cubic SbRb3
functional: LDA
remark: doubtful: the gap is so narrow that the bands may be inverted
reciprocal of the direction-averaged inverse hole effective mass: 0.796 m0

Co2Ni2BiAs3 [No. 25], under an applied pressure of 20 GPa
functional: PBE
density of states within about 0.2 eV of the Fermi energy: 0.566 states/eV per atom

paraelectric lithium niobate [No. 167]
functional: PBEsol
remark: doubtful: it includes the strain energy of another functional's geometry
enthalpy of formation: -2.61 eV atom⁻¹
experiment: LiNbO3 (hexagonal, R3c): formation enthalpy = -1365.2 kJ/mol (298 K)

cadmium (Cd) [No. 191]
functional: SCAN
volume: 22.0 Å³/atom
experiment: Cd (P63/mmc): volume = 21.59 Å³/atom (diffraction)

Ir9Co2Zn6B5 [No. 25]
functional: PBE
enthalpy of formation: -0.21 eV atom⁻¹

AgTe2Se [I4/mmm], -4.5% uniaxial strain along [001]
functional: SevenNet-l3i5 (machine-learned potential)
volume: 25.9 Å³/atom

vacancy-ordered double perovskite potassium hexabromoplatinate(IV) [No. 225], under an applied pressure of 2 GPa
functional: LDA
m_e*: 0.30 m0

low quartz (silica), (0001) plane strained biaxially by +3%
functional: PBE
volume: 14.2 Å³/atom
experiment: unstrained SiO2 (P3221): volume = 12.56 Å³/atom (298 K, diffraction)

ordered ZnS0.5Se0.5 [No. 156], (0001) plane strained biaxially by +0.75%
functional: LDA
volume: 20.4 Å³/atom

PdNi [No. 166]
functional: MEAM (force field)
energy per atom referenced to the C2/m structure: 40.81 meV/atom

RbBa2PCl2 [No. 187]
functional: PBE
volume: 36.6 Å³/atom

PtPbSTe [No. 160]
functional: MACE-MPA-0 (machine-learned potential)
enthalpy of formation: -0.22 eV atom⁻¹

VSnS4 [No. 10], using the VSnSe4 cell parameters
functional: PBE+D3(BJ)
magnetic moment per atom: 0.00 μB/atom

ordered In0.125Ga0.875P [No. 156], (0001) plane strained biaxially by +2%
functional: LDA
out-of-plane strain normal to (0001): -0.762 %

elpasolite cesium sodium yttrium chloride, under an applied pressure of 1.5 GPa
functional: r2SCAN
remark: doubtful
reciprocal of the direction-averaged inverse hole effective mass: 1.670 m0

TiPtS4 [No. 164]
functional: rev-vdW-DF2
volume: 18.9 Å³/atom